Calculated properties

At the PET-OMat-S (machine-learned potential) level, Li4Nb3Mn3Te2O16 [Cm] (-2.4% uniaxial strain along [010]) (remark: not the ground state) shows an elastic strain energy of 3.267 meV atom⁻¹ and a uniaxial normal stress (compression negative) of -3.475 GPa.
At the LDA level, TaNbC2 [P4/mmm] (at p = 10 GPa) shows a near-Fermi-level density of states (DOS, window half-width ≈ 0.2 eV) of 0.330 states/eV per atom and an average Fermi velocity of 8.674 10⁵ m/s.
When unstrained Mo2N (phase not stated) is measured, the density is 9.46 g/cm³. According to PBEsol, Mo2N [R-3m] (+0.75% [0001] uniaxial strain) has a lattice parameter a of 2.865 Å, a cell parameter along the c axis of 14.88 Å, a density of 9.701 g cm⁻³, a mean nearest-neighbour (NN) spacing of 2.129 Å, a shortest Mo–neighbor distance in the first coordination shell of 2.129 Å and a longest Mo bond length in the first coordination shell of 2.129 Å.
At the PBEsol level, MgZn3O4 [P3m1] (+4.5% [0001] uniaxial strain) (remark: doubtful) shows an average ε_∞ of 4.629.
According to r2SCAN, a freestanding sheet of CdI2 (biaxially strained in plane by -2%) has an elastic strain energy of 6.020 meV atom⁻¹ and a mean in-plane stress (σ_xx + σ_yy)/2 (negative in compression) of -0.839 N/m.
According to PBEsol, CoNiSi4 [P4/mmm] (+1.5% isotropic strain within the (001) plane) (remark: doubtful) has an elastic strain energy of 3.745 meV atom⁻¹.
At the GFN1-xTB (tight binding) level, WMo3S4Se4 [P3m1] (+3.6% shear strain between [11-20] and [1-100]) (remark: doubtful: the gap is so narrow that the bands may be crossed or inverted) shows a calculated VBM–CBM gap of 0.09 eV.
According to PET-OMat-S (machine-learned potential), In6AlAs5Sb2 [Cm] (+1% [010] uniaxial strain) has a mean atomic volume of 30.6 A^3/atom.
At the PBEsol level, GaB3N2As2 [R3m] shows a mean atomic volume of 11.2 A^3/atom.
Measurements on unstrained MgS (Fm-3m) find a highest zone-centre phonon of 240 cm⁻¹ (infrared spectroscopy). At the PBEsol level, rock-salt MgS [Fm-3m] (+2% biaxial strain in the (001) plane) (remark: without LO-TO splitting) shows a highest-frequency Γ mode without LO–TO splitting of 272 cm⁻¹.
According to PBE, FePtSb [P-62m] has a near-Fermi-level density of states (DOS, window half-width ≈ 0.2 eV) of 1.099 states/eV per atom, a spin polarization near E_F of -57.79 % and a largest single-site spin moment (m_max) of 2.646 μB.
According to PBEsol, NiGeSTe [R3m] has a mean atomic volume of 18.0 A^3/atom.
According to PBEsol, HfZrO4 [Pmmn] (-2% isotropic strain within the (001) plane) has a lattice parameter a of 3.498 Å, a length of lattice vector b of 3.498 Å, a cell parameter along the c axis of 10.41 Å, a density of 8.705 g cm⁻³, a mean nearest-neighbour (NN) spacing of 2.047 Å and a shortest Zr–neighbor distance in the first coordination shell of 2.053 Å.
In the lab, Sb2Te3 (R-3m) shows a shear modulus of 18 GPa (polycrystal, 300 K, resonant ultrasound) and a Young's modulus of 45 GPa (polycrystal, 300 K, resonant ultrasound). At the revPBE+D3 level, Sb2Te3 [R-3m] shows a G_Hill of 21.09 GPa, an isotropic Young's modulus in the Voigt–Reuss–Hill (VRH) scheme of 51.18 GPa, a second-order elastic constant C11 of 83.01 GPa, a second-order elastic constant C12 of 18.11 GPa, a second-order elastic constant C13 of 18.59 GPa and a second-order elastic constant C33 of 27.74 GPa.
According to HSE06@PBE, GeSiO4 [P21] has a calculated E_g^dir of 5.912 eV.
At the PBE level, MgB2ZrO6 [R-3] shows a hole effective mass (harmonic mean over directions) of 2.250 m_e.
At the PET-MAD-S 1.6+D3(BJ) (machine-learned potential) level, As4S4TeSe [Imm2] shows a mean atomic volume of 28.0 A^3/atom.
According to LDA, Co2Ni3Si10 [C2/m] (-2% isotropic strain within the (001) plane) has a near-Fermi-level density of states (DOS, window half-width ≈ 0.4 eV) of 0.180 states/eV per atom.
According to GW (G0W0 from PBE), cubic CaSnO3 (at p = 1.5 GPa) has a calculated E_g^dir of 4.619 eV.
At the PBEsol level, BaSrTi2O6 [Pm] (+2.4% isotropic strain within the (100) plane) (remark: doubtful) shows a shortest Sr–neighbor distance in the first coordination shell of 2.670 Å.
According to PBEsol, hcp Cu (+1.2% isotropic strain within the (11-20) plane) has a near-Fermi-level density of states (DOS, window half-width ≈ 0.2 eV) of 0.326 states/eV per atom, an average Fermi velocity of 9.616 10⁵ m/s and a direction-averaged in-plane stress σ_ip (positive for tension) of 3.053 GPa.
At the r2SCAN level, HgZnS2 [Cm] shows a shortest Hg–neighbor distance in the first coordination shell of 2.513 Å and a longest Hg bond length in the first coordination shell of 2.560 Å.
According to PBEsol, cubic PbZrO3 [Pm-3m] (started as Pmmm) has a relative total energy (Pm-3m phase taken as zero) of 0.00 meV atom⁻¹.
At the PBE level, a freestanding sheet of BiSbSe3 (biaxially strained in plane by +1.2%) shows a conduction band minimum below the vacuum level of 5.24 eV.